DFT results

[r2SCAN meta-GGA] Mg2PdH4 in I4/mmm, no. 139: C33 = 184.1 GPa, C44 = 35.08 GPa, ν_VRH = 0.276, polycrystalline longitudinal elastic wave velocity vl = 5.536 km s⁻¹, shear sound speed (polycrystalline) = 3.080 km s⁻¹, Debye temperature from elastic constants = 490.1 K
[DFT-LDA] C10H8N6 in P21, at 0.5 GPa: volume per atom = 9.3 A^3/atom [measured: C10H8N6 (P21) at ambient pressure: volume = 9.85 Å³/atom (296 K, diffraction)]